In experiments on GaNb4S8 (F-43m), the volume is 19.15 Å³/atom (50 K, diffraction).
Task: estimate the HSE06+D3 result for lacunar spinel GaNb4S8.
Answer: volume 18.2 Å³/atom

Q: What does r2SCAN+D3 give for BaTi4O9 (#59)?
A: The volume is 12.3 Å³/atom.

Task: estimate the HSE06+D3 result for CrOCl (#59).
Answer: volume 15.6 Å³/atom

In the lab, CsGdHgSe3 (Cmcm) shows a volume of 30.58 Å³/atom (153 K, diffraction).
Task: estimate the r2SCANh result for CsGdHgSe3 (#63).
Answer: volume 32.3 Å³/atom

Q: What does DFT (PBEsol) give for ErPdBi (F-43m)?
A: The volume is 23.8 Å³/atom.

As measured, YbAgGe (P-62m) has a volume of 19.81 Å³/atom (diffraction).
Q: What does OFR2 give for YbAgGe (P-62m)?
A: The volume is 20.0 Å³/atom.

In experiments on CaSnO3 (Pnma), the volume is 12.42 Å³/atom (diffraction).
Q: What does hybrid DFT (HSE06) give for CaSnO3 (Pnma)?
A: The volume is 12.3 Å³/atom.

Experiment gives NaB15 (Imma) a volume of 7.92 Å³/atom (diffraction).
Q: What does rVV10 give for NaB15 (#74)?
A: The volume is 7.9 Å³/atom.

Measurements on SnS (Pnma) find a volume of 24.54 Å³/atom (diffraction).
Task: estimate the revPBE+D3 result for alpha-SnS.
Answer: volume 23.1 Å³/atom

Q: What does DFT (LDA) give for ErPdSb (F-43m)?
A: The volume is 21.9 Å³/atom.

In the lab, TaB2 (P6/mmm) shows a volume of 8.93 Å³/atom (diffraction).
Task: estimate the r2SCAN-L result for AlB2-type TaB2 (#191).
Answer: volume 9.2 Å³/atom

Task: estimate the LAK result for MnPSe3 (#148).
Answer: volume 25.4 Å³/atom

As measured, CoS2 (Pa-3) has a volume of 14.16 Å³/atom (295 K, diffraction).
Task: estimate the r2SCAN+D4 result for CoS2 (#205).
Answer: volume 13.9 Å³/atom

Q: What does SCAN give for L21 Ru2TiSn?
A: The volume is 15.1 Å³/atom.

When Cs2CdSn3Se8 (P212121) is measured, the volume is 33.44 Å³/atom (293 K, diffraction).
Q: What does vdW-DF3-opt2 give for Cs2CdSn3Se8 (#19)?
A: The volume is 33.0 Å³/atom.

As measured, RuAl (Pm-3m) has a volume of 13.39 Å³/atom (diffraction).
Q: What does r2SCAN+D3 give for B2 RuAl (Pm-3m)?
A: The volume is 13.1 Å³/atom.

In experiments on Ti3SiC2 (P63/mmc), the volume is 11.89 Å³/atom (diffraction).
Q: What does PBE+D3 give for Ti3SiC2 MAX phase?
A: The volume is 11.7 Å³/atom.

Experiment gives CsGeB3O7 (Pna21) a volume of 13.69 Å³/atom (293 K, diffraction).
Task: estimate the rVV10 result for CsGeB3O7 (Pna21).
Answer: volume 13.8 Å³/atom

As measured, Rb2S (Fm-3m) has a volume of 37.31 Å³/atom (diffraction).
Task: estimate the BEEF-vdW result for antifluorite Rb2S.
Answer: volume 41.1 Å³/atom

Experimentally, NbCr2 (Fd-3m) has a volume of 14.13 Å³/atom (diffraction).
Task: estimate the DFT (r2SCAN) result for cubic Laves phase NbCr2.
Answer: volume 13.8 Å³/atom

Experimentally, Lu2O3 (Ia-3) has a volume of 14.04 Å³/atom (diffraction).
Task: estimate the DFT (r2SCAN) result for Lu2O3 (#206).
Answer: volume 14.0 Å³/atom

Q: What does OFR2 give for Cr3Si-type Nb3Al?
A: The volume is 17.2 Å³/atom.

When AuSe (C2/m) is measured, the volume is 23.02 Å³/atom (diffraction).
Task: estimate the DFT (PBE) result for AuSe (#12).
Answer: volume 28.3 Å³/atom

Experimentally, Pt2Si (I4/mmm) has a volume of 15.49 Å³/atom (diffraction).
Q: What does vdW-DF2 give for tetragonal Pt2Si?
A: The volume is 17.2 Å³/atom.